## alpha-germanium
AM05 results
cell volume per atom: 23 Å³/atom
experimental value: volume = 22.63 Å³/atom (diffraction)

## C1 N2 Ta2 W1 (Amm2), (100)-plane biaxial strain: +0.8%
PBE results
cell volume per atom: 11 Å³/atom

## NaLiTaNbO6 (R3)
PBE results
cell volume per atom: 12 Å³/atom

## Cl6 Sb1 Tl3 (Fm3̄m), P = 1.5 GPa
PBE results
cell volume per atom: 34 Å³/atom

## alpha-quartz SiO2 (P3221)
BKS (force field) results
cell volume per atom: 13 Å³/atom
experimental value: volume = 12.56 Å³/atom (diffraction)

## Sc₂TaNbO₈ (scandium tantalum niobium oxide) (C2)
PBEsol results
cell volume per atom: 11 Å³/atom

## C1 N2 Nb1 W2 (P6̄m2), (0001)-plane biaxial strain: -1.6%
PBEsol results
cell volume per atom: 10 Å³/atom

## Br2 N2 Sr2 Ti1 (I4/mmm), P = 15 GPa
PBE+rVV10L results
cell volume per atom: 17 Å³/atom

## NbWSn₂S₈ (niobium tungsten tin sulfide) (Cm), uniaxial strain ε = +1% along [100]
PBE+D3(BJ) results
cell volume per atom: 21 Å³/atom

## In₂AlN₃ (indium aluminum nitride) (P3̄m1)
PET-OMat-S (machine-learned potential) results
cell volume per atom: 11 Å³/atom

## Co-Pd compound CoPd (R3̄m), P = 3 GPa
PBEsol results
cell volume per atom: 13 Å³/atom

## TaCrMoC₃ (tantalum chromium molybdenum carbide) (P3m1), (0001)-plane biaxial strain: +2%
MACE-MPA-0 (machine-learned potential) results
cell volume per atom: 10 Å³/atom